Computed values

[DFT-PBEsol] InAlS3 (Cc, No. 9): calculated VBM–CBM gap = 2.02 eV
[DFT-r2SCAN] α-SnS (Pnma, No. 62): a = 11.38 Å, cell length b = 3.958 Å, unit-cell parameter c = 4.548 Å, density = 4.887 g/cm^3, mean nearest-neighbour distance = 2.634 Å, shortest center-to-vertex distance in the S coordination polyhedron = 2.634 Å; vs lab value: a = 11.201, b = 3.988, c = 4.332 Å (powder XRD, on the paper's own axes), density 5.197 g/cm³ (herzenbergite, GeS type, 298 K, X-ray diffraction)
[r2SCAN+SOC] ordered Ta0.5Nb1.5CSb (P3m1, No. 156): N(E) within ~0.2 eV of E_F = 0.471 states/eV per atom
[HISS+SOC] Ag2LuYSr2Se6 (Cm, No. 8): calculated VBM–CBM gap = 1.78 eV